Computed values

| crystal | symmetry | system | experiment | theory | remark | result |
|---|---|---|---|---|---|---|
| cubic perovskite calcium ferrate(IV) | Pm$\bar{3}$m, #221 | - | CaFeO3 (Pnma): ordered moment = 3.5 μB (for Fe, the larger of two Fe moments, in a spiral model, at 15 K, by neutron diffraction, on a powder) | r²SCAN+rVV10 | - | DOS near E$_{F}$ (about ±0.2 eV) 0.179 states/eV per atom; spin polarization around the Fermi energy -17.10 %; maximum site-projected spin moment 3.067 Bohr magnetons |
| As2 Se1 Te2 | P2$_{1}$/m, #11 | - | - | rev-vdW-DF2 | doubtful | DOS near E$_{F}$ (about ±0.2 eV) 0.302 states/eV per atom |
| TaPtCuZn | F-43m | - | - | rSCAN | - | DOS near E$_{F}$ (about ±0.2 eV) 0.305 states/eV per atom; average Fermi velocity 3.014 10⁵ m/s |
| LaScAl2 | P4/mmm | - | - | BEEF-vdW | - | DOS near E$_{F}$ (about ±0.2 eV) 0.587 states/eV per atom; average Fermi velocity 3.808 10⁵ m/s |
| Au1 Cu1 Zr1 | P$\bar{6}$m2, #187 | - | - | DFT (r2SCAN) | - | DOS near E$_{F}$ (about ±0.2 eV) 0.590 states/eV per atom; average Fermi velocity 4.688 10⁵ m/s; isotropically averaged Drude plasma energy 4.865 eV; in-plane Drude plasma frequency 4.518 eV; ω$_{p}$ ∥ c 5.494 eV; product of resistivity and electron mean free path, averaged over directions 11.49 10⁻¹⁶ Ω m² |
| In1 Pd1 Sr1 | C2/m, #12 | - | - | AM05 | - | DOS near E$_{F}$ (about ±0.2 eV) 0.597 states/eV per atom |
| Al2 Co1 Cu1 | Cmme, #67 | at the lattice parameters of IrCuAl$_{2}$ | - | DFT (r2SCAN) | - | DOS near E$_{F}$ (about ±0.2 eV) 0.117 states/eV per atom |
| ordered Ta$_{0.5}$Nb$_{0.5}$C | P$\bar{6}$m2, #187 | - | - | HISS | - | DOS near E$_{F}$ (about ±0.2 eV) 0.352 states/eV per atom; average Fermi velocity 7.369 10⁵ m/s |
| ordered Ta$_{0.2}$Nb$_{0.8}$ | I4/mmm, #139 | at the lattice parameters of TaMo$_{4}$ | - | vdW-DF-cx | - | DOS near E$_{F}$ (about ±0.2 eV) 1.328 states/eV per atom |
| Au1 Ta5 | Cmmm, #65 | - | - | r²SCAN+SOC | - | DOS near E$_{F}$ (about ±0.2 eV) 0.839 states/eV per atom |
| Mo1 Rh2 Zn1 | I4/mmm, #139 | - | - | hybrid DFT (HSE06) | - | DOS near E$_{F}$ (about ±0.2 eV) 0.399 states/eV per atom; average Fermi velocity 4.202 10⁵ m/s |
| alpha-elemental tin | - | uniaxial strain ε = -2% along [110] | - | WC | - | DOS near E$_{F}$ (about ±0.2 eV) 0.082 states/eV per atom |